First-principles data

formula & symmetry & experimental value & method & remark & bulk elastic modulus [GPa] \\
\hline
FeAu$_7$ & Fm$\bar{3}$m & - & EAM (force field) & not the ground state & 178 \\
Ti$_2$MoVN$_4$ & P3m1 & - & MACE-MPA-0 (machine-learned potential) & - & 353 \\
Ba$_3$Sr$_2$CaF$_6$ & C2/m & - & SevenNet-l3i5 (machine-learned potential) & doubtful: it relaxed to a cell whose proportions differ from the given one's by over 8% & 43 \\
Ru & Fm-3m & Ru (hcp, P63/mmc): bulk modulus = 319.1 GPa (powder, 300 K, XRD compression curve to 151 GPa) & DFT (PBEsol) & - & 345 \\
Ru2CuAl3 & Cmmm & - & hybrid DFT (HSE06) & - & 190 \\
Sc$_2$GaP & R$\bar{3}$m & - & DFT (PBEsol) & - & 79 \\
ZrHf$_2$Ru & P4mm & - & DFT (PBEsol) & - & 138 \\
SnSi5 & I-4m2 & - & DFT (PBEsol) & - & 81 \\
InSbO$_3$ & R3m & - & SevenNet-0 (machine-learned potential) & - & 66 \\
K$_2$ThSnSe$_2$S$_2$ & P2/m & - & DFT (PBEsol) & - & 37 \\
NiAgIn & F$\bar{4}$3m & - & DFT (PBEsol) & - & 101 \\
HfVCN & Pmn2$_1$ & - & DFT (PBEsol) & - & 248 \\
ordered Mg$_{0.25}$Cd$_{0.75}$Ge$_2$ & R$\bar{3}$m & - & MACE-MPA-0 (machine-learned potential) & - & 44 \\
Sc$_3$S$_2$ & R$\bar{3}$m & - & HSE12 & - & 93 \\
SrPtAuZn & R3m & - & MACE-MPA-0 (machine-learned potential) & - & 62 \\
PtAs2 & Pa-3 & bulk modulus = 224 GPa (cubic pyrite, powder, synchrotron X-ray diffraction in diamond anvil cell) & DFT (PBEsol) & - & 156 \\
MgLaNiSi2 & I-4m2 & - & DFT (PBEsol) & - & 100 \\
Cd$_4$SSe$_2$Te & Amm2 & - & PET-OMAD-S (machine-learned potential) & - & 49 \\
HfV$_5$C$_3$N$_3$ & P3m1 & - & DFT (PBEsol) & - & 307 \\
InGa4As5 & I-4 & - & PET-OMAD-S (machine-learned potential) & - & 61 \\
Ba2CuAgCd2S5 & Cm & - & PET-OMAD-S+D3(BJ) (machine-learned potential) & - & 53 \\
Nb$_{10}$FeCo & I4/mmm & - & PET-OMat-S (machine-learned potential) & - & 180 \\
Au$_3$AgNi$_2$ & P4/mmm & - & DFT (PBEsol) & - & 175 \\
La$_2$NiGaC & P4/mmm & - & PET-OMat-S (machine-learned potential) & - & 80 \\